{"formula": "SrCu2GeS2Se2", "sg": "C2", "xc": "DFT-PBEsol", "remark": "without LO-TO splitting", "highest Γ-point phonon frequency [cm⁻¹]": 385}
{"formula": "In3GaPAs3", "sg": "R3m", "xc": "DFT-PBEsol", "volume [Å3/atom]": 26}
{"formula": "antiperovskite Ca3PbO", "sg": "Pm-3m", "xc": "DFT (LDA)", "volume [Å3/atom]": 21, "experimental value": "volume 22.77 Å³/atom (diffraction)"}
{"formula": "Sr2STe", "sg": "P4/nmm", "xc": "DFT-PBEsol", "volume [Å3/atom]": 35}
{"formula": "Th2NAsO", "sg": "P3m1", "xc": "r2SCAN+D3(BJ)-ATM", "volume [Å3/atom]": 20}
{"formula": "TaVGe2Si2", "sg": "C2/m", "xc": "DFT-HSE06", "mean density of states in a window of roughly ±0.2 eV centred on EF [states/eV per atom]": 0.271}
{"formula": "GeSn4S5", "sg": "R-3m", "xc": "DFT-r2SCAN", "volume [Å3/atom]": 24}
{"formula": "Ti2Ru4AgAl3", "sg": "P4mm", "xc": "r2SCAN+rVV10", "volume [Å3/atom]": 14}